Benchmark for ErFe4B (P6/mmm)

Volume: expt.: 12.77 Å³/atom (diffraction) | calculated: r2SCAN 12.89 Å³/atom